Computed values

According to PBEsol, NdLa3Te4Cl4 in Fmm2, No. 42 has a lattice constant a of 8.917 Å, a cell length b of 8.930 Å, a length of lattice vector c of 16.33 Å, a calculated density of 6.196 g/cc and a mean nearest-neighbour distance of 3.058 Å. At the r2SCAN+D3(BJ) level, C2As2F12N2Te4 in P2_1/c, No. 14 (2 GPa) shows a CBM effective mass of 1.53 m0. According to mBJ, chalcopyrite beryllium silicon nitride has a calculated VBM–CBM gap of 5.1 eV. At the r2SCAN+rVV10 level, C6H4N2Se in P21/c (at 1.5 GPa) (remark: doubtful) shows a directionally averaged hole effective mass (harmonic mean) of 5.071 m0. According to HSE06, SrBaNaO6At in F-43m, No. 216 (remark: doubtful) has a directionally averaged hole effective mass (harmonic mean) of 1.581 m0. Experimentally, unstrained CuScO2 (R-3m) has a volume of 12.75 Å³/atom (diffraction). At the r2SCAN level, delafossite CuScO2 in R-3m, No. 166 (biaxial ε_∥ = +3%, (11-20) plane) shows an atomic volume of 13 Å³/atom. Measurements on InCl (P213) find a volume of 29.56 Å³/atom (diffraction). According to LDA, InCl (indium(I) chloride) in Fm-3m, No. 225 has an atomic volume of 29 Å³/atom. According to HSE06, MnPt4Mo5 in P4/mmm, No. 123 has an atomic volume of 15 Å³/atom. At the r2SCAN+D3(BJ) level, Ti2HfS2Se4 in P3m1, No. 156 (at the lattice parameters of HfZr2S2Se4) (remark: doubtful: two programs disagree under rev-vdW-DF2) shows a calculated VBM–CBM gap of 0.3 eV. As measured, CuWO4 (triclinic cuproscheelite, P-1) has a = 4.709, b = 5.845, c = 4.884 Å (powder x-ray diffraction, on the paper's own axes). As measured, unstrained CuWO4 (P-1) has a density of 7.5 g/cm³ (298 K). At the r2SCAN level, triclinic copper tungstate (uniaxially strained by +2% along [001]) shows a lattice constant a of 4.684 Å, a cell length b of 4.877 Å, a length of lattice vector c of 5.994 Å, a calculated density of 7.650 g/cc, a mean nearest-neighbour distance of 1.852 Å and a shortest Cu nearest-neighbour distance of 1.908 Å. According to rVV10, C26H28N4O2 in P2_1/c, No. 14 has a calculated VBM–CBM gap of 1.9 eV. According to SG4, AlMnB in Cmmm, No. 65 has a density of states within about 0.2 eV of the Fermi energy of 0.492 states/eV per atom. According to HSE12s, Al9NiRu2Cu4 in P4mm, No. 99 has a calculated VBM–CBM gap of 0.0 eV. Experiment gives unstrained As2S3 (phase not stated) a smallest direct gap of 2.8 eV (single crystal, absorption). According to HSE06+D3(BJ), As2S3 (arsenic trisulfide) in Pnma, No. 62 (at the lattice parameters of Sb2S3) has a calculated minimum direct band gap of 1.402 eV. At the LDA level, Rh2CoFe5 in I4/mmm, No. 139 (biaxial ε_∥ = -1.5%, (001) plane) shows a magnetic moment per atom of 2.1 μB/atom. At the PET-OMat-S (machine-learned potential) level, Pt9Co2Mn in P4/mmm, No. 123 shows an elastic constant C44 of 98.85 GPa, a ν_VRH of 0.335, a longitudinal wave speed c_L in a polycrystal of 4.138 km/s, a transverse elastic wave velocity in the polycrystal of 2.063 km/s and a Debye temperature from elastic constants of 280.7 K.